DFT results

Y(CH3ON)2(HCO2)3 in C2; r2SCAN meta-GGA; pressure coefficient of the band gap dE_g/dP 20.7 meV/GPa; theoretical V(dE_g/dV) -0.76 eV; theoretical volume deformation potential of the minimum direct band gap -0.61 eV; bulk modulus 37.0 GPa
Rb2AuH3 in C2/c; r2SCAN meta-GGA; pressure coefficient of the band gap dE_g/dP 13.1 meV/GPa; theoretical V(dE_g/dV) -0.14 eV; theoretical volume deformation potential of the minimum direct band gap 0.59 eV; bulk modulus 11.0 GPa
Rb3FeS3 in Cmce; r2SCAN+rVV10; pressure coefficient of the band gap dE_g/dP -7.7 meV/GPa; theoretical V(dE_g/dV) 0.16 eV; theoretical volume deformation potential of the minimum direct band gap 0.16 eV; logarithmic volume derivative of the magnetic moment 0.13; bulk modulus 20.9 GPa
Cs2KCo(CN)6 in P2_1/c; r2SCAN meta-GGA; pressure coefficient of the band gap dE_g/dP 50.4 meV/GPa; theoretical V(dE_g/dV) -0.86 eV; theoretical volume deformation potential of the minimum direct band gap -0.86 eV; bulk modulus 17.1 GPa
ordered Ba0.75Sr0.25O in Pm-3m; r2SCAN meta-GGA; pressure coefficient of the band gap dE_g/dP -39.8 meV/GPa; theoretical V(dE_g/dV) 3.15 eV; theoretical volume deformation potential of the minimum direct band gap 3.15 eV; bulk modulus 79.1 GPa
NiAs2O4 in P42/mbc; r2SCAN+U; pressure coefficient of the band gap dE_g/dP 5.0 meV/GPa; theoretical V(dE_g/dV) -0.36 eV; theoretical volume deformation potential of the minimum direct band gap 1.75 eV; logarithmic volume derivative of the magnetic moment -0.02; bulk modulus 71.9 GPa
GeSeS in P2_1/c; r2SCAN+rVV10; pressure coefficient of the band gap dE_g/dP -205 meV/GPa; theoretical V(dE_g/dV) 3.29 eV; theoretical volume deformation potential of the minimum direct band gap 1.51 eV; bulk modulus 16.1 GPa
Zn4B6O13 in I-43m; r2SCAN meta-GGA; pressure coefficient of the band gap dE_g/dP 24.8 meV/GPa; theoretical V(dE_g/dV) -5.00 eV; theoretical volume deformation potential of the minimum direct band gap -4.81 eV; bulk modulus 201 GPa; vs experiment: bulk modulus 196 GPa (from ultrasonic elastic constants)
Ca2MnAsO6 in P2_1/m; r2SCAN+U; pressure coefficient of the band gap dE_g/dP -4.9 meV/GPa; theoretical V(dE_g/dV) 0.79 eV; theoretical volume deformation potential of the minimum direct band gap 0.79 eV; logarithmic volume derivative of the magnetic moment 0.29; bulk modulus 160 GPa
Ba2WMoO8 in I-4; r2SCAN meta-GGA; pressure coefficient of the band gap dE_g/dP -10.0 meV/GPa; theoretical V(dE_g/dV) 0.63 eV; theoretical volume deformation potential of the minimum direct band gap -0.04 eV; bulk modulus 63.1 GPa
Tl4HfTe4 in R-3; r2SCAN+rVV10; pressure coefficient of the band gap dE_g/dP -85.0 meV/GPa; theoretical V(dE_g/dV) 2.34 eV; bulk modulus 27.6 GPa
KF·2H2O in Pmc2_1; r2SCAN+rVV10; pressure coefficient of the band gap dE_g/dP 74.8 meV/GPa; theoretical V(dE_g/dV) -1.97 eV; theoretical volume deformation potential of the minimum direct band gap -2.11 eV; bulk modulus 26.3 GPa
AgScZrS4 in Imma; r2SCAN meta-GGA; pressure coefficient of the band gap dE_g/dP -32.1 meV/GPa; theoretical V(dE_g/dV) 2.41 eV; theoretical volume deformation potential of the minimum direct band gap 2.41 eV; bulk modulus 75.1 GPa
Ba2ScMoO6 in P4_2/mnm; r2SCAN+U; pressure coefficient of the band gap dE_g/dP -13.2 meV/GPa; theoretical V(dE_g/dV) 2.09 eV; logarithmic volume derivative of the magnetic moment 0.30; bulk modulus 158 GPa
SrFeN3 in Cmcm; r2SCAN meta-GGA; pressure coefficient of the band gap dE_g/dP -26.5 meV/GPa; theoretical V(dE_g/dV) 2.26 eV; theoretical volume deformation potential of the minimum direct band gap 0.71 eV; logarithmic volume derivative of the magnetic moment 1.20; bulk modulus 85.3 GPa
NaB3O3(OH)4 in C2/c; r2SCAN meta-GGA; pressure coefficient of the band gap dE_g/dP 114 meV/GPa; theoretical V(dE_g/dV) -3.75 eV; theoretical volume deformation potential of the minimum direct band gap -3.74 eV; bulk modulus 32.8 GPa